{"formula": "trigonal ScCu2InO4", "sg": "P-3m1, no. 164", "xc": "PBE", "incompressibility [GPa]": 127}
{"formula": "wurtzite cadmium telluride", "sg": "P6_3mc, no. 186", "xc": "r²SCAN", "incompressibility [GPa]": 40, "experimental value": "CdTe (cubic ZnS type, F-43m): bulk modulus 42 GPa (mean cation polyhedral modulus, equals crystal's by symmetry)"}
{"formula": "orthorhombic ordered Mg0.75Zn0.25O", "sg": "Cmmm, no. 65", "xc": "rigid-ion Morse (force field)", "incompressibility [GPa]": 173}
{"formula": "monoclinic AgAsBr4", "sg": "C2/m, no. 12", "xc": "MACE-MPA-0+D3(BJ) (machine-learned potential)", "incompressibility [GPa]": 17}
{"formula": "cubic ordered CoAl0.5Ga0.5", "sg": "Fm-3m, no. 225", "case": "on the lattice of Co2MnGa", "xc": "PBEsol", "incompressibility [GPa]": 211}
{"formula": "trigonal Zr2RuN3", "sg": "P-3m1, no. 164", "xc": "PET-OMat-S (machine-learned potential)", "incompressibility [GPa]": 262}
{"formula": "wurtzite gallium(III) arsenide", "xc": "PBEsol+D3(BJ)", "incompressibility [GPa]": 76, "experimental value": "GaAs (cubic, F-43m): bulk modulus 75 GPa"}
{"formula": "tetragonal CuZn2O3", "sg": "I-4m2, no. 119", "xc": "MACE-MPA-0 (machine-learned potential)", "incompressibility [GPa]": 120}
{"formula": "tetragonal NiCu2Hg", "sg": "P4/mmm, no. 123", "xc": "LDA", "incompressibility [GPa]": 178}
{"formula": "cubic cesium lead triiodide", "sg": "Pm-3m, no. 221", "case": "on the lattice of CsPbBr3", "xc": "PBEsol", "incompressibility [GPa]": 39, "experimental value": "unstrained CsPbI3 (Pnma): bulk modulus 14 GPa (powder, synchrotron XRD in a diamond anvil cell)"}
{"formula": "face-centered cubic aluminum", "xc": "PBEsol", "incompressibility [GPa]": 92, "experimental value": "bulk modulus 70 GPa (typical value)"}
{"formula": "cubic La3Al", "sg": "Pm-3m, no. 221", "case": "on the lattice of La3In", "xc": "r²SCAN", "incompressibility [GPa]": 32}
{"formula": "trigonal ordered Mg0.5Zn0.5Se", "sg": "P3m1, no. 156", "xc": "LDA", "incompressibility [GPa]": 59}
{"formula": "orthorhombic La2FeO4", "sg": "Fmmm, no. 69", "xc": "MACE-MPA-0 (machine-learned potential)", "remark": "not the ground state; doubtful", "incompressibility [GPa]": 122}
{"formula": "tetragonal ordered MgS0.5Se0.5", "sg": "P-4m2, no. 115", "xc": "SevenNet-0 (machine-learned potential)", "incompressibility [GPa]": 49}
{"formula": "cubic cesium hexaiodostannate", "sg": "Fm-3m, no. 225", "xc": "MACE-MPA-0+D3(BJ) (machine-learned potential)", "incompressibility [GPa]": 12}